Simulation summary

CrNi2Rh in P4/mmm, No. 123 | PET-OMat-S (machine-learned potential) | bulk elastic modulus 193 GPa
V2O5 in Pbam | GLLB-SC (remark: doubtful) | hole effective mass (harmonic mean over directions) 2.397 m_e
RbBi2NbSe6 in C2/m | mBEEF | calculated lowest direct band-gap energy E_dir 0.340 eV
calcium nickel nitride in P42/mmc, No. 131 | r2SCAN meta-GGA | bulk elastic modulus 117 GPa
Cu4SnGeTe6 in Cm | GGA-PBEsol | volume 27 Å3/atom
Hf4AlC3 in P63/mmc, No. 194, same cell size and shape as Hf4InC3 | r2SCAN meta-GGA | average nearest-neighbor distance 2.369 angstrom | mean distance between the aluminum site and the 12 closest atoms 3.192 angstrom
CoNi12Au3 in P4/mmm, No. 123 | HSE06 hybrid DFT (remark: doubtful: the cell isn't fully relaxed) | magnetic moment 0.8 μB/atom
nickeline (nickel arsenide) in P63/mmc, No. 194, (10-10)-plane biaxial strain: -1.5% | revTPSS | volume 14 Å3/atom; vs lab value: unstrained NiAs (P63/mmc): volume = 14.07 Å³/atom (diffraction)
Y4AuAsSe2 in Cmmm, No. 65 | PET-OMAD-S (machine-learned potential) | configurational energy (P2/m ordering taken as zero) -9.800 meV atom⁻¹
titanium dioxide in P63/mmc, No. 194 | GGA-PBEsol | calculated density 1.827 g/cm3 | average nearest-neighbor distance 1.806 angstrom | a-axis length 5.903 angstrom | lattice parameter c 9.622 angstrom | mean distance between the titanium site and the 4 closest atoms 1.806 angstrom; vs lab value: TiO2 (rutile, P42/mnm): density = 4.24 g/cm³ (specific gravity)
Ca2Ag4Zn3Ga in P-4m2, No. 115 | GGA-PBEsol | volume 20 Å3/atom
SrAgO2 in Cmmm, No. 65 | r2SCAN meta-GGA | average DOS within approximately ±0.2 eV of the Fermi level 0.181 states/eV per atom
Hf3Rh2AuAl3 in P-62m, No. 189 | DFT-LDA | calculated band-gap energy 0.0 eV
IrCu11 in P-62m, No. 189, (11-20)-plane biaxial strain: +3% | DFT-LDA | average DOS within approximately ±0.4 eV of the Fermi level 0.432 states/eV per atom
Hf3PbO in Cmcm, No. 63, (010)-plane biaxial strain: -2% | PET-OMAD-S (machine-learned potential) | volume 17 Å3/atom
brannerite-type zinc metavanadate in C2/m, No. 12, (010)-plane biaxial strain: +1.5% | GGA-PBEsol | volume 11 Å3/atom; vs lab value: unstrained ZnV2O6 (C2): volume = 11.07 Å³/atom (diffraction)
BaSmPt4 in F-43m, No. 216 | r2SCAN meta-GGA | magnetic moment 1.0 μB/atom
La2Y2In2O in I4/mmm | GGA-PBEsol | ΔHf -1.2 eV per atom
SrCuInS3 in Cmcm | HSE06 hybrid DFT | calculated lowest direct band-gap energy E_dir 1.610 eV
TiCoIrAg in P4222, No. 93 | r²SCAN+rVV10 (remark: doubtful: it includes the strain energy of another functional's geometry) | ΔHf -0.1 eV per atom
InAlTe2 in Cm, -1.5% uniaxial strain along [100] | M08-HX | calculated band-gap energy 3.2 eV
BiBr3 in P21/c | rev-vdW-DF2 | electron effective mass 0.60 m_e
MgCdSn4O6 in Pm, No. 6 | HSE06+D3(BJ) | calculated lowest direct band-gap energy E_dir 1.758 eV
tantalum monoboride in Pnma, No. 62 | r2SCAN meta-GGA | ΘD (elastic) 588.4 K
AgCu3In in P-1, No. 2 | r2SCAN meta-GGA (remark: doubtful: it includes the strain energy of another functional's geometry) | ΔHf 0.0 eV per atom
CaAl2Po4 in I422, No. 97 | r2SCAN meta-GGA | a-axis length 8.398 angstrom | lattice parameter c 6.882 angstrom | calculated density 6.363 g/cm3 | average nearest-neighbor distance 2.848 angstrom
MgMnCoPt in P-42m, No. 111, (100)-plane biaxial strain: -1% | HSE06 hybrid DFT (remark: doubtful: the cells may be in different spin or electronic states, so their differences needn't come from the stated change) | volume 15 Å3/atom
Pb2Cd2SSe3 in Cm | MACE-MPA-0 (machine-learned potential) (remark: without LO-TO splitting) | highest-frequency Γ mode without LO–TO splitting 180 cm^-1
silver tricyanomethanide in Ima2, No. 46, (010)-plane biaxial strain: +1.6% | rev-vdW-DF2 (remark: doubtful) | electron effective mass 4.29 m_e
zinc blende cadmium sulfide in F-43m, No. 216, uniaxial [110] strain of +3%, laterally clamped | optB88-vdW | electron effective mass 0.10 m_e; vs lab value: unstrained CdS (P63mc): electron mass = 0.2 m_e (0 K)
Nb2AuAl3 in R-3m | MACE-MPA-0 (machine-learned potential) | ΔHf -0.4 eV per atom
Co2Ga2Ge in P-3m1, No. 164, (0001)-plane biaxial strain: -2% | PBEsol+DMFT | calculated band-gap energy 0.0 eV